## TiN (Fm-3m), on the lattice of HfN
r2SCAN results
D(E) averaged from about 0.2 eV below to about 0.2 eV above E$_F$: 0.554 states/eV per atom
mean Fermi speed: 5.734 10⁵ m/s
directionally averaged bare plasma frequency: 6.526 eV
direction-averaged ρλ: 6.856 10⁻¹⁶ Ω m²
experiment: unstrained TiN (Fm-3m): plasma energy 7 eV

## rock-salt ZrC, at p = 4 GPa
PBEsol results
D(E) averaged from about 0.2 eV below to about 0.2 eV above E$_F$: 0.152 states/eV per atom
mean Fermi speed: 5.597 10⁵ m/s
isotropic shear modulus μ (Hill approximation): 177.3 GPa
Young's modulus (Voigt–Reuss–Hill average): 431.1 GPa
elastic tensor component C$_{11}$: 534.1 GPa
elastic tensor component C$_{12}$: 111.7 GPa
experiment: ZrC (Fm-3m) at ambient pressure: shear modulus 164.5 GPa, C12 100 GPa (roughly, at room temperature, from phonon dispersion curves); ZrC (cubic, Fm-3m) at ambient pressure: Young's modulus 410 GPa, C11 472 GPa (single crystal, 298 K)

## V (Im$\bar{3}$m), at p = 12 GPa
PBEsol results
D(E) averaged from about 0.2 eV below to about 0.2 eV above E$_F$: 1.607 states/eV per atom
mean Fermi speed: 4.361 10⁵ m/s
directionally averaged bare plasma frequency: 8.937 eV
direction-averaged ρλ: 3.193 10⁻¹⁶ Ω m²
experiment: V (Im-3m) at ambient pressure: plasma energy 4.92 eV (from infrared Drude fit, optical)

## L12 Pt$_3$In
PBEsol results
D(E) averaged from about 0.2 eV below to about 0.2 eV above E$_F$: 0.741 states/eV per atom
mean Fermi speed: 3.963 10⁵ m/s
directionally averaged bare plasma frequency: 4.936 eV
direction-averaged ρλ: 9.453 10⁻¹⁶ Ω m²